## wurtzite BeO (P63mc)
PBE+D3(BJ) results
theoretical E_gap: 7.68 eV
experiment: band gap 10.5 eV (300 K, average over anisotropy)

## hcp hafnium (P6₃/mmc)
GGA-PBEsol results
lattice parameter along the a axis: 3.157 Å
c lattice constant: 4.989 Å
density: 13.77 g cm⁻³
average nearest-neighbor distance: 3.089 Å
shortest Hf–X distance (X any atom): 3.089 Å
experiment: a = 3.188, c = 5.042 Å (hexagonal, 293 K), density 13.09 g/cm³ (at STP)

## Ga₂V (P6/mmm)
GGA-PBEsol results
electronic density of states near the Fermi level (within about 0.2 eV): 0.721 states/eV per atom
mean magnitude of the group velocity on the Fermi surface: 2.812 10⁵ m/s
intraband plasma frequency ωp (isotropic average): 3.796 eV
ħω_p,ab: 3.438 eV
Drude plasma frequency for light polarized along c: 4.428 eV
bulk resistivity × MFP, directional mean: 12.96 10⁻¹⁶ Ω m²

## N₂ScY (P3m1)
rSCAN results
remark: doubtful: it includes the strain energy of another functional's geometry
enthalpy of formation: -1.90 eV per atom

## CuAu-ordered AsGa₂P (P4̄m2)
r²SCAN results
directionally averaged hole effective mass (harmonic mean): 0.175 m_e
E_mix (ref. GaAs and GaP, both F4̄3m): 7.896 meV/atom

## CdS₂Sn (P6̄m2)
PET-MAD-S 1.6 (machine-learned potential) results
cell volume per atom: 26.7 Å^3/atom

## AlB₂N₂P (I4̄m2), uniaxial [100] strain of -3.6%
r²SCAN results
directionally averaged hole effective mass (harmonic mean): 0.330 m_e

## C₃Hf₂Zr (P3̄m1)
PET-MAD-S 1.6 (machine-learned potential) results
cell volume per atom: 12.7 Å^3/atom

## O3-NaO₂Sc (R3̄m), +2% biaxial (0001) strain at constant perpendicular cell length
r²SCAN results
energy difference ΔE with respect to the unstrained lattice: 9.683 meV/atom
mean in-plane stress (negative in compression): 6.616 GPa

## CN₂Nb₂Ta (P3m1)
GGA-PBEsol results
electronic density of states near the Fermi level (within about 0.2 eV): 0.397 states/eV per atom
modulus of rigidity (Hill average): 208.2 GPa
Young's modulus E in the Hill approximation: 515.1 GPa
stiffness matrix element C11: 587.6 GPa
stiffness matrix element C12: 207.4 GPa
stiffness matrix element C13: 134.7 GPa

## zinc-blende boron phosphide (F4̄3m)
GGA-PBE results
stiffness matrix element C44: 184.7 GPa
Poisson's ratio (Voigt–Reuss–Hill average): 0.124
HV (empirical estimate): 24.49 GPa
speed of sound (longitudinal, polycrystalline): 11.31 km/s
transverse wave speed cT in a polycrystalline solid: 7.410 km/s
Debye temperature ΘD from the average sound velocity: 1063 K
experiment: C44 160 GPa (zincblende, 298 K, Brillouin scattering), Poisson's ratio 0.19, microindentation hardness 32 GPa (sphalerite, 100 g load), Debye temperature 985 K

## nickeline (nickel arsenide) (P6₃/mmc), external pressure of 8 GPa
DFT-LDA results
cell volume per atom: 13.0 Å^3/atom
experiment: NiAs (P63/mmc) at ambient pressure: volume 14.07 Å³/atom (diffraction)

## hawleyite (cadmium sulfide)
DFT-LDA results
theoretical E_gap: 0.95 eV
experiment: band gap 2.5 eV (cubic, 298 K)

## C₂MoTi (P3̄m1)
PBE+SOC results
theoretical E_gap: 0.00 eV

## HgS₂Zn (R3m)
GGA-PBEsol results
stiffness matrix element C33: 121.3 GPa
stiffness matrix element C44: 20.63 GPa
Poisson's ratio (Voigt–Reuss–Hill average): 0.349
speed of sound (longitudinal, polycrystalline): 3.952 km/s
transverse wave speed cT in a polycrystalline solid: 1.903 km/s
Debye temperature ΘD from the average sound velocity: 226.6 K

## Mg2Si (Fm-3m)
r²SCAN results
cell volume per atom: 21.1 Å^3/atom
experiment: volume 21.34 Å³/atom (diffraction)

## wurtzite AlN (P63mc), at 4.5 GPa
GGA-PBEsol results
wavenumber of the lowest-lying optical phonon at the Brillouin zone centre (negative if imaginary): 235.3 cm-1
isotropic average of the lattice thermal conductivity tensor at 300 K: 356.2 W/(m K)
κph(300 K) perpendicular to the c axis: 368.0 W/(m K)
lattice thermal conductivity κL along c at 300 K: 332.6 W/(m K)
mean κ_lat of the monoisotopic crystal at T = 300 K: 356.7 W/(m K)
experiment: AlN (P63mc) at ambient pressure: thermal conductivity 180 W/(m K) (ceramic, sintered); AlN (hexagonal, P63mc) at ambient pressure: thermal conductivity 285 W/(m K); AlN (wurtzite, P63mc) at ambient pressure: thermal conductivity 2.85 W/(cm K) (300 K, highest measured value)

## BeSe₂Zn (P3m1)
GGA-PBE results
theoretical minimum vertical band gap: 2.115 eV

## ε-dititanium nitride (P4₂/mnm), ε_biax = +1.2% in the (001) plane
GFN1-xTB (tight binding) results
cell volume per atom: 12.5 Å^3/atom
experiment: unstrained Ti2N (P42/mnm): volume 12.37 Å³/atom (diffraction)

## AlInP₂ (P3m1)
PBEsol on HSE06 bands+SOC results
direction-averaged μe at 300 K: 158.4 cm² V⁻¹ s⁻¹
in-plane (basal) electron mobility at 300 K: 157.9 cm² V⁻¹ s⁻¹
300 K electron mobility along the crystallographic c-axis: 159.5 cm² V⁻¹ s⁻¹
p-type carrier mobility at 300 K (orientational average): 148.1 cm² V⁻¹ s⁻¹
hole mobility in the ab plane at 300 K: 183.8 cm² V⁻¹ s⁻¹
μh,c (300 K): 76.85 cm² V⁻¹ s⁻¹
experiment: Al0.5In0.5P (alloy, F-43m): electron mobility 400 cm²/(V s) (1e+17 carriers per cm³, 300 K, n-type, Se-doped)

## rock-salt BaS (Fm-3m), -2.4% biaxial strain in the (110) plane
PBE+D3 results
total (electronic + ionic) dielectric constant: 14.2
experiment: unstrained BaS (Fm-3m): static permittivity 11.3

## AlAsInP (P3m1), ε_biax = +0.75% in the (0001) plane
PBEsol on HSE06 bands+SOC results
direction-averaged μe at 300 K: 1388 cm² V⁻¹ s⁻¹
average electron mobility in the strained plane at 300 K: 1636 cm² V⁻¹ s⁻¹
μe,⊥(300 K) along the strain-plane normal: 893.7 cm² V⁻¹ s⁻¹
p-type carrier mobility at 300 K (orientational average): 160.2 cm² V⁻¹ s⁻¹
average μh in the strain plane at 300 K: 189.7 cm² V⁻¹ s⁻¹
hole drift mobility perpendicular to the plane of strain (T = 300 K): 101.1 cm² V⁻¹ s⁻¹

## cubic boron arsenide, uniaxial [111] strain of +4.5%
GGA-PBEsol results
cell volume per atom: 14.1 Å^3/atom
experiment: unstrained BAs (F-43m): volume 13.63 Å³/atom (diffraction)

## B4 magnesium selenide
SCAN results
cell volume per atom: 26.0 Å^3/atom

## C₂MoTa (P3̄m1)
SevenNet-0 (machine-learned potential) results
modulus of rigidity (Hill average): 113.3 GPa
Young's modulus E in the Hill approximation: 302.3 GPa
stiffness matrix element C11: 410.3 GPa
stiffness matrix element C12: 205.2 GPa
stiffness matrix element C13: 241.2 GPa
stiffness matrix element C33: 582.7 GPa

## rock-salt SrSe (Fm-3m)
PBE0@PBE results
theoretical minimum vertical band gap: 4.442 eV
experiment: smallest direct gap 4.47 eV (NaCl structure, 2 K, at X)

## sodium indate (R3̄m)
GGA-PBEsol results
remark: doubtful
directionally averaged hole effective mass (harmonic mean): 1.442 m_e

## gold, external pressure of 12 GPa
PET-OMAD-S (machine-learned potential) results
modulus of rigidity (Hill average): 29.75 GPa
Young's modulus E in the Hill approximation: 85.48 GPa
stiffness matrix element C11: 246.6 GPa
stiffness matrix element C12: 213.5 GPa
stiffness matrix element C44: 44.05 GPa
Poisson's ratio (Voigt–Reuss–Hill average): 0.437
experiment: Au (Fm-3m) at ambient pressure: shear modulus 28.2 GPa (polycrystal), Young's modulus 78 GPa (293 K), C11 194 GPa (single crystal); Au (fcc, Fm-3m) at ambient pressure: C12 157 GPa, C44 42 GPa (298 K), Poisson's ratio 0.44

## L12 Cu₃Pd (Pm3̄m)
GGA-PBEsol results
Poisson's ratio (Voigt–Reuss–Hill average): 0.357
speed of sound (longitudinal, polycrystalline): 5.017 km/s
transverse wave speed cT in a polycrystalline solid: 2.363 km/s
Debye temperature ΘD from the average sound velocity: 344.0 K
experiment: Cu3Pd (disordered fcc (A1), Fm-3m): Debye temperature 323 K (calorimetric)

## hcp magnesium (P6₃/mmc), ε_biax = +4.5% in the (101̄0) plane
r²SCAN results
electronic density of states near the Fermi level (within about 0.2 eV): 0.384 states/eV per atom
mean magnitude of the group velocity on the Fermi surface: 9.911 10⁵ m/s
intraband plasma frequency ωp (isotropic average): 7.628 eV
bulk resistivity × MFP, directional mean: 10.38 10⁻¹⁶ Ω m²
mean in-plane stress (negative in compression): 2.615 GPa

## Co₂IrMo (P4/mmm)
GGA-PBE results
wavenumber of the lowest-lying optical phonon at the Brillouin zone centre (negative if imaginary): 114.6 cm-1

## D022-Ga₃Ti, ε_biax = -0.5% in the (001) plane
r²SCAN results
electronic density of states near the Fermi level (within about 0.2 eV): 0.322 states/eV per atom
mean magnitude of the group velocity on the Fermi surface: 6.182 10⁵ m/s
energy difference ΔE with respect to the unstrained lattice: 0.624 meV/atom
mean in-plane stress (negative in compression): -1.388 GPa